First-principles data

At the hybrid DFT (HSE06) level, TlSe-type TlInS$_2$ shows a calculated band gap of 1.40 eV. When TlInS2 (layered, C2/c) is measured, the band gap is 2.28 eV (fundamental absorption edge). At the DFT (r2SCAN) level, KAg$_3$O$_2$ (space group No. 46) shows a calculated band gap of 0.95 eV. According to DFT (r2SCAN), TlBAs$_2$ (space group No. 122) has a calculated band gap of 0.26 eV. According to DFT (r2SCAN), YPd5Al2 (space group I4/mmm) has a calculated band gap of 0.00 eV. At the an optimally tuned hybrid with spin-orbit coupling level, Na$_2$ZnGeSe$_4$ (space group No. 82) shows a calculated band gap of 3.32 eV. At the hybrid DFT (HSE06) level, Cu$_2$GaAlSe$_2$S$_2$ (space group No. 5) shows a calculated band gap of 2.18 eV. At the DFT (r2SCAN) level, NaMgF$_3$ (space group No. 161) shows a calculated band gap of 7.80 eV. At the vdW-DF-cx level, YScSe$_2$I$_2$ (space group No. 11) shows a calculated band gap of 1.58 eV. At the DFT (r2SCAN) level, Sn$_2$SiSe$_4$ (space group No. 7) shows a calculated band gap of 1.22 eV. At the hybrid DFT (HSE06) level, BiOAt (space group No. 129) shows a calculated band gap of 1.52 eV. According to r²SCAN+rVV10, BaMg$_4$Cd$_4$ (space group No. 139) has a calculated band gap of 0.00 eV. According to hybrid DFT (HSE06), InBr (space group No. 225) has a calculated band gap of 1.59 eV. In the lab, InBr (Cmcm) shows a band gap of 2.13 eV (an indirect exciton gap, at 2 K, by wavelength-modulated absorption, on a single crystal). According to hybrid DFT (HSE06), AgPbSeF (space group P4/nmm) has a calculated band gap of 2.01 eV. According to hybrid DFT (HSE06), RbAuO (space group No. 139) has a calculated band gap of 2.70 eV. At the hybrid DFT (HSE06) level, K$_2$Zr(BO$_3$)$_2$ (space group No. 166) shows a calculated band gap of 5.34 eV. According to hybrid DFT (HSE06), Sr$_4$Al$_6$O$_{11}$Te (space group No. 8) has a calculated band gap of 3.71 eV.